DFT results

[vdW-DF2] alpha-BeH2 (Ibam): lattice constant a = 4.302 Å, lattice constant b = 9.325 Å, lattice constant c = 7.754 Å; vs experiment: a = 4.16, b = 9.082, c = 7.707 Å (diffraction, on the paper's own axes)
[rev-vdW-DF2] triclinic FeGeH6O6 (P1): formation energy = -1.18 eV per atom
[DFT-r2SCAN] C15 TaV2: magnetic moment = 0.00 μB per atom
[DFT-PBE] La3CuO2S3 (Pnma): volume = 19.5 Å³ per atom; vs experiment: volume = 19.20 Å³/atom (diffraction)
[PBE+D3] orthorhombic CaGa2O4 (Pna2_1): computed least direct gap = 3.08 eV
[optB86b-vdW] orthorhombic IIn (Cmcm): computed least direct gap = 1.21 eV
[DFT-HSE06] monoclinic CoP2 (P2_1/c): volume = 12.7 Å³ per atom
[DFT-r2SCAN] alpha-Sm (R-3m): lattice constant a = 3.681 Å, lattice constant c = 26.466 Å; vs experiment: a = 3.629, c = 26.2 Å (rhombohedral)
[B3LYP] hexagonal Mo3O8Zn2 (P6_3mc): computed least direct gap = 3.29 eV; vs experiment: smallest direct gap = 1.9 eV (single crystal, photoelectrochemical photocurrent spectrum)
[r2SCANh] monoclinic Bi2Cl8Hg3S2 (C2/m): lattice constant a = 13.076 Å, lattice constant b = 7.490 Å, lattice constant c = 9.377 Å, cell angle β = 116.86 degrees; vs experiment: a = 12.938, b = 7.383, c = 9.261 Å (on the paper's own axes)
[vdW-DF3-opt2] delafossite CoO2Pd: bulk modulus = 218 GPa; vs experiment: bulk modulus = 224 GPa (3-layer polytype, powder, high-pressure XRD to 10 GPa)
[PBE+U] delta-NV: computed band gap = 0.00 eV; vs experiment: band gap = 0 eV (NaCl type, a metal, no gap)
[revPBE+D3] alpha′-NaO5V2 (remark: in its own antiferromagnetic order): magnetic moment = 0.00 μB per atom
[HSE06+D3] monoclinic CoPS3 (C2/m) (remark: D3 may have made this false): spin moment of Co = 2.58 μB; vs experiment: ordered moment = 3.36 μB (for Co, at 4 K, by neutron diffraction, on a single crystal)
[DFT-r2SCAN] monoclinic GeS3Sn (P2_1/c): volume = 26.6 Å³ per atom; vs experiment: volume = 24.47 Å³/atom (diffraction)
[optB86b-vdW] tetragonal AsFe2 (P4/nmm): lattice constant a = 3.591 Å, lattice constant c = 5.815 Å; vs experiment: a = 3.627, c = 5.973 Å (Cu2Sb type)
[HSE06+D3] CGeV2 MAX phase: elastic constant C33 = 393 GPa, elastic constant C44 = 222 GPa, elastic constant C66 = 102 GPa
[HSEsol] marcasite-type As2Os: lattice constant a = 5.375 Å, lattice constant b = 6.152 Å, lattice constant c = 2.986 Å; vs experiment: a = 5.412, b = 6.19, c = 3.013 Å (diffraction, on the paper's own axes)
[DFT-PBE] spinel ZnGa2O4 (Fd-3m): highest phonon at Γ with LO-TO splitting = 660 cm⁻¹
[DFT-PBE] B1 AgCl: computed band gap = 0.92 eV; vs experiment: band gap = 3.25 eV (rock salt, indirect)
[G0W0 from r2SCAN] orthorhombic BrCsI2Pb (Pnma), r2SCAN+rVV10 optimized structure: computed least direct gap = 3.22 eV
[optB86b-vdW] A15 Mo3Si: lattice constant a = 4.888 Å; vs experiment: a = 4.89 Å
[r2SCAN+D3] ZnSO4·7H2O (P212121): isotropic shear modulus = 11.4 GPa, isotropic Young's modulus = 30.2 GPa, isotropic Poisson's ratio = 0.328, elastic constant C11 = 41.1 GPa, elastic constant C12 = 24.6 GPa, elastic constant C13 = 24.0 GPa
[vdW-DF2] rhombohedral Bi (R-3m): isotropic shear modulus = 9.60 GPa, isotropic Young's modulus = 25.0 GPa, isotropic Poisson's ratio = 0.302, elastic constant C11 = 52.7 GPa, elastic constant C12 = 17.0 GPa, elastic constant C13 = 13.9 GPa; vs experiment: shear modulus = 12 GPa (cast), Young's modulus = 32 GPa (rhombohedral), Poisson's ratio = 0.33 (polycrystal, 295 K), C11 = 63.7 GPa (trigonal, single crystal, 298 K, adiabatic), C12 = 24.7 GPa (trigonal, single crystal, 293 K, ultrasonic), C13 = 24.7 GPa (single crystal, ultrasonic pulse echo)